Computed values

crystal & space group & system & experiment & theory & remark & result \\
\hline
(100) Si$_2$CGe surface & Pmn2$_1$ & 8.4 Å film & - & GGA-PBE & - & ionization energy 4.87 eV \\
Hf$_6$ZrTiO$_{16}$ & Amm2 & - & - & GGA-PBE & doubtful: it includes the strain energy of another functional's geometry & energy of mixing from Hf3TiO8 and Hf3ZrO8 in the I-42m structure 11.86 meV/atom \\
(100) GdRuPdSi$_2$ surface & I$\bar{4}$m2 & 4.1 Å film & - & r²SCAN & - & work function 4.19 eV \\
(11$\bar{2}$0) KYF$_4$ surface & R$\bar{3}$m & 5.9 Å film & - & GGA-PBEsol & - & mean distance to the nearest neighbour 2.238 Å; distance between the film's outermost nuclei 5.261 Å; shortest distance between two atoms 2.088 Å \\
PtTe$_2$ & P$\bar{3}$m1 & P at the Te position (PTe), 1 in 18 & - & GGA-PBEsol & - & lattice constant a 4.018 Å; lattice constant c 5.122 Å; mean distance from the doped site to its 3 nearest neighbours 2.452 Å; change in volume per atom -1.724 % \\
(11$\bar{2}$0) PbCdSSe surface & R3m & 8.3 Å film & - & GGA-PBEsol & - & electron affinity 3.64 eV \\
Zn$_2$Sn$_3$O$_8$ & P6$_3$mc & neutral Sn vacancy defect (VSn), 26-atom cell & - & r²SCAN & - & mean outward shift of the defect site's first shell of neighbours 0.111 Å; largest shift of a host atom 0.580 Å \\
SnGe$_3$ & Cm & neutral Sn-on-Ge antisite defect (SnGe) (site 2 of 9), 24-atom cell & - & LDA & - & density of states within about 0.4 eV of the Fermi level 0.076 states/eV per atom \\
Hf$_2$TiSiO$_8$ & I$\bar{4}$m2 & - & - & MACE-MPA-0 (machine-learned potential) & - & formation energy -3.36 eV/atom \\
HfZrS$_4$ & P2/m & nanosheet, 1 layer & - & optB88-vdW & - & cleavage energy 0.41 J/m2 \\
(0001) C40 NbSi$_2$ surface & P6$_4$22 & 4.4 Å film & - & GGA-PBE & - & surface energy 2.11 J/m2 \\
ZrB2 & Cmmm & - & - & LDA & - & density of states within about 0.4 eV of the Fermi level 0.099 states/eV per atom \\
(100) β-Ga$_2$O$_3$ surface & C2/m & 12.1 Å film & electron affinity = 4 eV (single crystal, (100) face, photoemission spectroscopy) & HSE06@PBE & - & electron affinity 4.74 eV \\
La$_2$Pt$_4$Ga$_3$Al$_3$ & P6/mmm & - & - & PET-MAD-S 1.6 (machine-learned potential) & - & bulk modulus 107 GPa \\
(010) In$_2$AlP$_3$ surface & Imm2 & 12.2 Å film & - & HSE06@PBE & - & calculated smallest direct gap 2.302 eV \\
InGa$_4$ & P4/nbm & - & - & GGA-PBEsol & - & volume 20.3 Å³/atom \\
Al$_2$NP & R3m & neutral P-on-Al antisite defect (PAl) (4-fold site), 28-atom cell & - & GGA-PBEsol & - & net spin moment of the cell 0.099 μB; largest spin moment on one atom 0.002 μB \\
(100) ZrTa$_2$ surface & I4/mmm & 5.0 Å film & - & GGA-PBEsol & - & surface energy 2.17 J/m2 \\
AuIn$_2$ & - & (110)-cut slab, about 9 Å thick, with Cd for the outermost Au & - & WC & - & work function 4.15 eV \\
Ba2SrSi6 & C2/m & (010) surface, 8.0 Å film & - & GGA-PBEsol & - & surface energy 0.65 J/m2 \\
(10$\bar{1}$0) L11 NiCu surface & - & 3.6 Å film & - & GGA-PBEsol & - & mean distance to the nearest neighbour 2.383 Å; distance between the film's outermost nuclei 2.516 Å; shortest distance between two atoms 2.317 Å \\
(100) D022 NbAl$_3$ surface & - & 5.8 Å film & - & GGA-PBEsol & - & mean distance to the nearest neighbour 2.694 Å; distance between the film's outermost nuclei 3.861 Å; shortest distance between two atoms 2.663 Å \\
Zr$_2$SSe$_2$Te & Pm & nanosheet, 1 layer & - & PBE+D3(BJ) & - & mean distance to the nearest neighbour 2.649 Å; height between the outermost atoms 3.515 Å; lattice constant a 3.745 Å; lattice constant b 6.502 Å \\
MgPtHgSi & P6$_3$mc & Zn at the Hg position (ZnHg), 1 in 8 & - & GGA-PBE & - & lattice constant a 4.307 Å; lattice constant c 8.995 Å; mean distance from the doped site to its 11 nearest neighbours 2.827 Å; change in volume per atom -1.146 % \\
B$_2$AlN$_3$ & I$\bar{4}$m2 & - & - & GGA-PBE & - & volume 7.4 Å³/atom \\
ScAuSi & P-6m2 & (11-20) surface, 8.4 Å film & - & GGA-PBEsol & - & surface energy 1.70 J/m2 \\
ScInGaN$_3$ & P3m1 & - & - & GGA-PBEsol & without LO-TO splitting & highest zone-center phonon frequency 617 cm-1 \\
(110) FeCu surface & P4/mmm & 5.2 Å film & - & LDA (VWN) & doubtful: it includes the strain energy of another functional's geometry & surface energy 2.52 J/m2 \\
(001) bcc Nb surface & - & 14.7 Å film & - & WC & - & density of states within about 0.2 eV of the Fermi level 1.168 states/eV per atom \\
CoSi$_2$ & - & (110)-cut slab, about 8 Å thick, with W for the outermost Si & - & LDA & doubtful & work function 5.35 eV \\
MgCd$_3$S$_4$ & P2$_1$/m & - & - & HSE06@PBE & - & calculated smallest direct gap 1.686 eV \\
(11$\bar{2}$0) CoFe surface & R$\bar{3}$m & 5.0 Å film & - & GGA-PBEsol & - & surface energy 2.74 J/m2 \\